Task: estimate the MACE-MPA-0 (machine-learned potential) result for RuTiSi4 [R-3m, #166] (remark: without LO-TO splitting).
Answer: highest-frequency Γ mode without LO–TO splitting 355 1/cm

Task: estimate the MEAM (force field) result for Pt2Mo-type VNi2 [Immm] (-1% uniaxial strain along [100]) (remark: doubtful: it relaxed to a cell whose proportions differ from the given one's by over 8%; without LO-TO splitting).
Answer: highest-frequency Γ mode without LO–TO splitting 404 1/cm

Task: estimate the PET-OMAD-S (machine-learned potential) result for Ga4NP3 [P-4m2] (+4.5% shear strain between [100] and [001]) (remark: without LO-TO splitting).
Answer: highest-frequency Γ mode without LO–TO splitting 473 1/cm

Task: estimate the MACE-MPA-0 (machine-learned potential) result for ordered AgIn0.5Ga0.5O2 [C2/m, #12] (remark: without LO-TO splitting).
Answer: highest-frequency Γ mode without LO–TO splitting 568 1/cm

Task: estimate the PET-OMAD-S+D3(BJ) (machine-learned potential) result for a nanosheet of BiSbTe3 (-3% biaxial strain in its plane) (remark: without LO-TO splitting).
Answer: highest-frequency Γ mode without LO–TO splitting 190 1/cm

Task: estimate the CHGNet 0.3.0 (machine-learned potential) result for SrZrO3 (strontium zirconate) [P4mm, #99] (remark: without LO-TO splitting).
Answer: highest-frequency Γ mode without LO–TO splitting 550 1/cm

Q: What does PET-OMAD-S (machine-learned potential) give for Ti2NbN2 [R3m, #160] (remark: without LO-TO splitting)?
A: The highest-frequency Γ mode without LO–TO splitting is 593 1/cm.

Task: estimate the PBE result for TaPtAl2 [I4/mmm] (remark: without LO-TO splitting).
Answer: highest-frequency Γ mode without LO–TO splitting 302 1/cm

Task: estimate the r2SCAN result for ordered Hg0.5Zn0.5Te [P3m1, #156] (remark: without LO-TO splitting).
Answer: highest-frequency Γ mode without LO–TO splitting 170 1/cm

Q: What does PBEsol give for ZrTaC2 [P4/mmm, #123] (+6.75% shear strain between [001] and [110]) (remark: without LO-TO splitting)?
A: The highest-frequency Γ mode without LO–TO splitting is 640 1/cm.

Task: estimate the PBEsol result for KV2O5 [Pmmn] (remark: without LO-TO splitting).
Answer: highest-frequency Γ mode without LO–TO splitting 1018 1/cm

Task: estimate the EAM (force field) result for FePt2Ni [Pmmm] (remark: without LO-TO splitting).
Answer: highest-frequency Γ mode without LO–TO splitting 240 1/cm

Q: What does PBEsol give for monoclinic sodium hydroxide (+3% uniaxial strain along [010]) (remark: without LO-TO splitting)?
A: The highest-frequency Γ mode without LO–TO splitting is 3760 1/cm.

Q: What does GFN1-xTB (tight binding) give for 2H-tungsten diselenide (-0.8% uniaxial strain along [1-100]) (remark: without LO-TO splitting)?
A: The highest-frequency Γ mode without LO–TO splitting is 312 1/cm.
Experiment gives unstrained WSe2 (P63/mmc) a highest zone-centre phonon of 310 cm⁻¹ (resonant Raman scattering).

Task: estimate the WC result for CsCl-type TiZn (+1.6% biaxial strain in the (001) plane) (remark: without LO-TO splitting).
Answer: highest-frequency Γ mode without LO–TO splitting 235 1/cm

Task: estimate the GFN1-xTB (tight binding) result for ordered Si0.5Sn0.5 [Pmma, #51] (-2.4% biaxial strain in the (100) plane) (remark: without LO-TO splitting).
Answer: highest-frequency Γ mode without LO–TO splitting 472 1/cm

Task: estimate the Tersoff (force field) result for ordered Ge0.25Si0.75 [P3m1, #156] (+2% biaxial strain in the (10-10) plane, other dimensions held) (remark: without LO-TO splitting).
Answer: highest-frequency Γ mode without LO–TO splitting 495 1/cm
Experimentally, Ge0.25Si0.75 (diamond-type random alloy, Fd-3m) has a highest zone-centre phonon of 502 cm⁻¹ (film, 300 K, Raman scattering).

Q: What does rev-vdW-DF2 give for Al2B2N3P [Pmm2, #25] (remark: without LO-TO splitting)?
A: The highest-frequency Γ mode without LO–TO splitting is 1412 1/cm.

Task: estimate the PBEsol result for ordered In0.5Al0.5Sb [P3m1, #156] (+2% uniaxial strain along [11-20], other dimensions held) (remark: without LO-TO splitting).
Answer: highest-frequency Γ mode without LO–TO splitting 300 1/cm

Q: What does PET-OMAD-S (machine-learned potential) give for In3GaNAs3 [Pmm2, #25] (remark: without LO-TO splitting)?
A: The highest-frequency Γ mode without LO–TO splitting is 396 1/cm.

Task: estimate the PBEsol result for ordered Mg0.25Zn0.75O [P-4m2, #115] (+3% uniaxial strain along [110]) (remark: without LO-TO splitting).
Answer: highest-frequency Γ mode without LO–TO splitting 583 1/cm

Task: estimate the PBE result for TiPtSi [Pnma] (+1.6% biaxial strain in the (001) plane) (remark: without LO-TO splitting).
Answer: highest-frequency Γ mode without LO–TO splitting 425 1/cm

Task: estimate the GFN1-xTB (tight binding) result for zinc-blende AlP [F-43m] (remark: without LO-TO splitting).
Answer: highest-frequency Γ mode without LO–TO splitting 369 1/cm
Experiment gives AlP (F-43m) a zone-centre TO phonon of 54.6 meV, or 440 cm⁻¹ (300 K).

Task: estimate the PBEsol result for hcp palladium (remark: without LO-TO splitting).
Answer: highest-frequency Γ mode without LO–TO splitting 224 1/cm

Task: estimate the PBEsol result for AgCuAl [P3m1, #156] (remark: without LO-TO splitting).
Answer: highest-frequency Γ mode without LO–TO splitting 295 1/cm

Q: What does PBE give for wurtzite boron phosphide (remark: without LO-TO splitting)?
A: The highest-frequency Γ mode without LO–TO splitting is 797 1/cm.
Experiment gives BP (zinc blende, F-43m) a highest zone-centre phonon of 794 cm⁻¹ (300 K, Raman scattering).

Q: What does PET-OMAD-S (machine-learned potential) give for Zn3TlPAs2 [P-6m2] (remark: without LO-TO splitting)?
A: The highest-frequency Γ mode without LO–TO splitting is 358 1/cm.

Q: What does rev-vdW-DF2 give for HfSSe [C2/m, #12] (at 3 GPa) (remark: without LO-TO splitting)?
A: The highest-frequency Γ mode without LO–TO splitting is 314 1/cm.

Task: estimate the r²SCAN+rVV10 result for PbSO4 (lead sulfate) [Pmn21, #31] (remark: without LO-TO splitting).
Answer: highest-frequency Γ mode without LO–TO splitting 1126 1/cm
When PbSO4 (Pnma) is measured, the highest zone-centre phonon is 1157 cm⁻¹ (Raman).

Task: estimate the PBE+D3(BJ) result for AuInF4 [Cmmm, #65] (remark: without LO-TO splitting).
Answer: highest-frequency Γ mode without LO–TO splitting 445 1/cm

Task: estimate the PET-OMat-S (machine-learned potential) result for ZrMoN2 [R-3m, #166] (remark: without LO-TO splitting).
Answer: highest-frequency Γ mode without LO–TO splitting 550 1/cm

Q: What does PBEsol give for Sn2Mg3As2O2 [I4/mmm] (remark: without LO-TO splitting)?
A: The highest-frequency Γ mode without LO–TO splitting is 469 1/cm.